{"compound": "cubic NiMnLa2O6", "space_group": "Fm-3m", "lab value": "NiMnLa2O6 (cation-ordered double perovskite, P21/c): saturation moment per atom 0.45 μB (powder, 5 K, magnetometry)", "method": "LDA", "total magnetic moment per atom [μB per atom]": 0.49}
{"compound": "monoclinic SnSiO4", "space_group": "Cc", "system": "-1.5% strain along [100], no Poisson relaxation", "method": "PBE", "electron effective mass [mₑ]": 0.76}
{"compound": "monoclinic Al8Se7S", "space_group": "Pm", "method": "r2SCAN+D3(BJ)", "density [g/cc]": 3.398, "mean distance to the closest neighbouring atom [Å]": 2.416, "length of lattice vector a [Å]": 6.435, "cell length b [Å]": 3.717, "unit-cell edge length c [Å]": 16.50, "β (conventional cell) [degrees]": 97.44}
{"compound": "WMoO6", "space_group": "Cmm2", "system": "+0.5% uniaxial strain along [010]", "method": "PBE", "length of lattice vector a [Å]": 10.80, "cell length b [Å]": 10.88, "unit-cell edge length c [Å]": 3.929, "density [g/cc]": 5.404, "mean distance to the closest neighbouring atom [Å]": 1.785, "shortest Mo nearest-neighbour distance [Å]": 1.739}
{"compound": "orthorhombic MoW2Si6", "space_group": "C222", "system": "+2.4% equibiaxial strain in (100), other strain components zero", "method": "PBEsol", "mean distance to the closest neighbouring atom [Å]": 2.605, "shortest Si nearest-neighbour distance [Å]": 2.599, "largest Si–ligand distance in the first coordination shell [Å]": 2.738}
{"compound": "rhombohedral ZnGaInO4", "space_group": "R3m", "system": "+2% isotropic strain within the (0001) plane", "lab value": "ZnGaInO4 (amorphous): density 5.9 g/cm³ (film, X-ray reflectivity)", "method": "PBEsol", "length of lattice vector a [Å]": 3.384, "unit-cell edge length c [Å]": 25.29, "density [g/cc]": 6.234, "mean distance to the closest neighbouring atom [Å]": 1.990, "shortest Zn nearest-neighbour distance [Å]": 1.976, "largest Zn–ligand distance in the first coordination shell [Å]": 2.017}
{"compound": "PtCu2", "space_group": "C2/m", "system": "+3% biaxial strain in the (001) plane, other dimensions held", "method": "PBE", "density of states within about 0.2 eV of the Fermi energy [states/eV per atom]": 0.456, "strain energy [meV/atom]": 24.42, "avg. in-plane stress (+ = tension) [GPa]": 9.388}
{"compound": "ilmenite-type SnMnO3", "system": "-3% isotropic strain within the (0001) plane", "method": "HSE06", "calculated E_gap [eV]": 2.27}
{"compound": "trigonal Mg4SrBaAs4", "space_group": "P-3m1", "method": "PBE", "direction-averaged hole mass m_h (harmonic mean) [mₑ]": 0.247}
{"compound": "rhombohedral GaZnYO4", "space_group": "R3m", "system": "-0.8% isotropic strain within the (10-10) plane", "method": "PBE", "strain energy [meV/atom]": 1.068, "avg. in-plane stress (+ = tension) [GPa]": -1.730}
{"compound": "monoclinic MoWN2", "space_group": "Cc", "method": "SevenNet-0 (machine-learned potential)", "minimum optical phonon frequency ω_min at the Γ point (imaginary modes negative) [1/cm]": 54.78}
{"compound": "tetragonal Zr2HfGeO8", "space_group": "I-4", "system": "+0.5% isotropic strain within the (001) plane", "method": "PBEsol", "mean atomic volume [A^3/atom]": 10.9}
{"compound": "δ-ZrH2", "space_group": "Fm-3m", "method": "PBE", "density of states within about 0.2 eV of the Fermi energy [states/eV per atom]": 0.466, "mean magnitude of the group velocity on the Fermi surface [10⁵ m/s]": 2.555}
{"compound": "ScInO3", "space_group": "C2/m", "method": "MACE-MPA-0 (machine-learned potential)", "formation enthalpy [eV atom⁻¹]": -2.65}
{"compound": "hexagonal CuCsCl3", "space_group": "P6_3/mmc", "lab value": "CuCsCl3 (hexagonal, P6122): ordered moment 0.58 μB (for Cu, 4.2 K)", "method": "HSEsol", "highest spin moment of any atom [μ_B]": 0.536}
{"compound": "orthorhombic Nb3TaC4", "space_group": "Cmmm", "method": "vdW-DF-cx", "remark": "doubtful: it includes the strain energy of another functional's geometry", "formation enthalpy [eV atom⁻¹]": -0.69}
{"compound": "HfNiSi", "space_group": "F-43m", "system": "-3% biaxial strain in the (001) plane", "method": "PBE0", "calculated E_gap [eV]": 1.46}
{"compound": "monoclinic In4As3Sb", "space_group": "Cm", "method": "optB88-vdW", "calculated E_gap [eV]": 0.00}
{"compound": "WMo2SnSe8", "space_group": "P-6m2", "method": "PBEsol", "remark": "doubtful: it includes the strain energy of another functional's geometry", "formation enthalpy [eV atom⁻¹]": -0.46}
{"compound": "orthorhombic RhFeSc", "space_group": "Imma", "method": "PBE", "total magnetic moment per atom [μB per atom]": 0.69}
{"compound": "TaNbW4", "space_group": "F-43m", "method": "PBEsol", "density of states within about 0.2 eV of the Fermi energy [states/eV per atom]": 1.035}
{"compound": "orthorhombic HgZnSTe", "space_group": "Pmm2", "method": "PET-OMAD-S (machine-learned potential)", "formation enthalpy [eV atom⁻¹]": -0.33}
{"compound": "tetragonal GaCuF2Cl2", "space_group": "P4mm", "system": "using the CuInF2Cl2 cell parameters", "method": "PBE+D3(BJ)", "mean distance to the closest neighbouring atom [Å]": 2.162}
{"compound": "monoclinic Si4GeC2Sn", "space_group": "Pm", "system": "+3% isotropic strain within the (100) plane", "method": "PBEsol", "density of states within about 0.2 eV of the Fermi energy [states/eV per atom]": 0.245}